First-principles data

crystal & symmetry & case & theory & remark & result & experiment \\
\hline
rhombohedral InHf2NS2 & R-3m & - & DFT (r2SCAN) & - & net moment 0.00 μB/atom & - \\
triclinic Cd2TaF6 & P-1 & - & r²SCAN+rVV10 & - & volume 16.9 Å³/atom & - \\
monoclinic calcium peroxide & C2/c & - & r²SCAN+rVV10 & - & volume 12.5 Å³/atom & - \\
rhombohedral Cd3(OH)2Br2Cl2 & R-3m & - & HSE06+D3 & - & theoretical least direct gap 2.28 eV; density 4.84 g/cm³ & - \\
trigonal Ga4Sb3Se4 & P312 & - & r²SCAN+D4 & - & energy of formation -0.45 eV/atom & - \\
monoclinic Tc4GeAs6Te & Pm & - & DFT (LDA) & - & bulk modulus 153 GPa & - \\
orthorhombic NiIr2Ge6 & Immm & - & DFT (r2SCAN) & - & energy of formation -0.19 eV/atom & - \\
M'-lutetium tantalate & P2/c & - & DFT (r2SCAN) & - & bulk modulus 135 GPa & - \\
B2 cesium chloride & - & - & r²SCAN+rVV10 & - & energy of formation -2.34 eV/atom & formation enthalpy -433 kJ/mol, or -2.24 eV/atom (298 K) \\
BaLa2NiO5 & I4/mcm & - & DFT (r2SCAN) & - & bulk modulus 120 GPa & - \\
orthorhombic barium ruthenate & Cmcm & - & DFT (r2SCAN) & - & net moment 0.00 μB/atom & BaRuO3 (3C cubic perovskite, Pm-3m): saturation moment per atom 0.16 μB \\
orthorhombic MgBeTe2 & Pca21 & - & hybrid DFT (HSE06) & - & theoretical band gap 3.10 eV & - \\
MgCd3O4 & Cmmm & - & DFT (r2SCAN) & - & volume 12.2 Å³/atom & - \\
orthorhombic Sc3CoSb2 & Pnma & - & DFT (r2SCAN) & - & net moment 0.00 μB/atom & - \\
triclinic K4Cu2Te2S & P-1 & - & hybrid DFT (HSE06) & - & theoretical band gap 1.86 eV & - \\
trigonal ordered Ge0.75Si0.25 & P3m1 & (11-20) surface & r²SCAN+rVV10 & - & ionization energy 4.96 eV & - \\
monoclinic Mg5In2Ga4O8(PO4)4 & C2/m & - & DFT (r2SCAN) & - & shear modulus 71 GPa; Young's modulus 181 GPa & - \\
forsterite (Mg2SiO4) & Pnma & - & DFT (r2SCAN) & - & net moment 0.00 μB/atom & - \\
rhombohedral Ba5MgSc2W2O15 & R-3m & ion: H, by: interstitial, directions: 1 & HSE06 (on a learned potential's structures, which DFT didn't relax again where its forces were small, with any size correction from that potential's own relaxations, and in HSE06's lattice) & - & migration barrier for interstitial H along the easiest path, by HSE06 0.24 eV & - \\
orthorhombic Sr4(CN2)N2 & Pnma & (001) surface & r²SCAN+rVV10 & - & surface energy 0.69 J/m2 & - \\
orthorhombic Si2BC2P & Cmc21 & - & DD-RSH-CAM & - & theoretical band gap 2.56 eV & - \\
GeAs2Te4 & P63mc & - & rev-vdW-DF2 & - & energy of formation -0.03 eV/atom & - \\
tetragonal PtIr2O6 & P42/mnm & - & DFT (r2SCAN) & - & density 11.61 g/cm³; energy above competing phases 19 meV/atom; cohesive energy 4.93 eV/atom; states at Fermi level 0.31 per eV per atom & - \\
orthorhombic tungsten aluminum boride & Cmcm & (010) surface & the study of adsorption in HSE06+D4 (starting from r²SCAN's structures) & - & adsorption energy of H by HSE06+D4 -0.94 eV; adsorption energy of CO by HSE06+D4 -2.54 eV; adsorption energy of H less that of CO by HSE06+D4 1.59 eV & - \\
rhombohedral BaTh2(CN2)2N2 & R-3m & (01-15) surface & G0W0 from r²SCAN, with the vacuum from r²SCAN & - & ionisation energy by G0W0 at the most stable face 4.26 eV; electron affinity by G0W0 1.17 eV & - \\
Co2Be3Si & P4mm & - & DFT (r2SCAN) & - & energy of formation -0.25 eV/atom & - \\
ThSi & Cmcm & (111) surface & DFT (r2SCAN) & - & surface energy 1.17 J/m2 & - \\
Ga3AsO6 & R3m & - & r²SCAN+rVV10 & - & volume 11.9 Å³/atom & - \\
hexagonal Lu2PtSi3 & P6/mmm & (20-21) surface & DFT (r2SCAN) & - & surface energy 1.31 J/m2 & - \\
rhombohedral TlSbO3 & R3m & (10-11) surface & r²SCAN+rVV10 & may be polar & surface energy 0.97 J/m2 & - \\
tetragonal LiGdHg22Cd8S32 & P-42m & - & DFT (r2SCAN) & the magnetic order is undecided & largest atomic moment 6.97 μB; magnetisation 0.05 T; lead of parallel spins over the best other order 0.0 meV per magnetic atom & - \\
claudetite As2O3 & P21/c & - & hybrid DFT (HSE06) & - & theoretical band gap 4.70 eV & band gap 4.0 eV (monoclinic) \\